Simulation summary

Bi1 Cr1 F6 [R3̄, No. 148] / PBEsol+SOC / theoretical energy gap 1.45 eV
Hf1 Pt3 S3 Se5 [Pm, No. 6] / r2SCAN+D3(BJ) / theoretical energy gap 0.40 eV
Co2Ni4Pt3 [C2/m] / r2SCAN / theoretical energy gap 0.00 eV
Au1 Cs1 Mg1 S2 [Cmme, No. 67] / r2SCAN+SOC / theoretical energy gap 2.33 eV
SrCaTi2N4 [P4mm] / DD-RSH-CAM / theoretical energy gap 2.18 eV
Ga4PNAs2 [Pm] / PBEsol / theoretical energy gap 0.00 eV
B1 quicklime, +1.6% biaxial strain in the (111) plane / LDA / theoretical energy gap 3.41 eV [experiment: unstrained CaO (Fm-3m): band gap 6.9 eV (direct, from optical data)]
Al1 Ca1 Ir2 Ta1 [I4̄m2, No. 119] / HSE12s / theoretical energy gap 0.00 eV
K1 Li1 Mg1 Te2 [I4̄m2, No. 119] / LDA / theoretical energy gap 1.94 eV
zinc-blende beryllium sulfide [F4̄3m, No. 216] / GW (G₀W₀@r2SCAN) / theoretical energy gap 4.71 eV [experiment: band gap 5.5 eV]
Mg3 O4 Zn1 [R3̄m, No. 166], -1.5% uniaxial strain along [0001] / HSE06 / theoretical energy gap 5.30 eV
FeSi₂ (iron disilicide) [P4/mmm, No. 123], +2% uniaxial strain along [001] / HSEsol / theoretical energy gap 0.00 eV [experiment: unstrained FeSi2 (β, orthorhombic, Cmce): band gap 0.87 eV (298 K, direct)]
B2 N1 P1 [Pmc2₁, No. 26], +1.2% biaxial strain in the (001) plane / rSCAN / theoretical energy gap 1.21 eV
As1 Cd2 Ge2 P2 Sb1 [C2, No. 5] / HSE06 / theoretical energy gap 0.84 eV
TiSnSe4 [C2/m], -1.2% biaxial strain in the (100) plane / HSE06+D3(BJ) / theoretical energy gap 0.00 eV
Mg2 S1 Te1 [P3m1, No. 156], +2.25% biaxial strain in the (0001) plane, other dimensions held / mTASK / theoretical energy gap 4.45 eV
Ca3Mg2Cu2As4 [P-3m1], on the lattice of Sr3Mg2Cu2As4 / rev-vdW-DF2 (remark: doubtful: the gap is so narrow that the bands may be crossed or inverted) / theoretical energy gap 0.08 eV
Rb2 Sc1 Se4 Y1 [P2/m, No. 10], -1.2% uniaxial strain along [001] / PBEsol / theoretical energy gap 1.49 eV
BaSrLuAsO6 [F-43m] / HSE06 / theoretical energy gap 5.31 eV
Al2 As2 In3 P3 [Imm2, No. 44] / optB86b-vdW / theoretical energy gap 0.70 eV
Cs1 K1 S1 [P4₂/mmc, No. 131] / M08-SO / theoretical energy gap 3.65 eV
Ag1 Rh1 S2 [R3̄m, No. 166] / M06-SX / theoretical energy gap 1.99 eV
Al1 Co2 Si1 [Fm3̄m, No. 225], +1.6% biaxial strain in the (110) plane, other dimensions held / PBEsol+DMFT / theoretical energy gap 0.00 eV
Ge7 Si1 [Cm, No. 8], +2.25% shear strain between [100] and [010] / r2SCAN / theoretical energy gap 0.43 eV
Cu2 Hg1 S4 Sn1 [I4̄2m, No. 121], -2% uniaxial strain along [110] / optB88-vdW / theoretical energy gap 0.00 eV [experiment: unstrained Cu2 Hg1 S4 Sn1 (I-42m): band gap 0.83 eV (powder, UV/Vis/NIR diffuse reflectance)]
Al5 Ir4 Ta1 [P4/mmm, No. 123] / HSEsol / theoretical energy gap 0.00 eV
Cl6 Cs2 Ga1 Li1 [Fm3̄m, No. 225], at 1 GPa / PBEsol / theoretical energy gap 2.59 eV
ilmenite zinc metastannate, +3.6% uniaxial strain along [0001] / HSE06 / theoretical energy gap 3.34 eV [experiment: unstrained ZnSnO3 (R-3): optical gap 3.7 eV (at an unstated temperature, by optical absorption)]
Cs2PbCl2At2 [I4/mmm], at 1.5 GPa / r2SCAN / theoretical energy gap 2.59 eV
Cd1 Mg2 O5 Zn2 [R3̄m, No. 166], -0.75% uniaxial strain along [1-100] / BEEF-vdW / theoretical energy gap 1.45 eV
Mn₂B (dimanganese boride) [I4/mcm, No. 140], -1% biaxial strain in the (100) plane / HSE06 / theoretical energy gap 0.00 eV [experiment: unstrained Mn2B (phase not stated): band gap 0 eV (a metal, no gap)]
Cu4 Lu4 O4 S1 Se3 [P4mm, No. 99] / HSE06 / theoretical energy gap 2.45 eV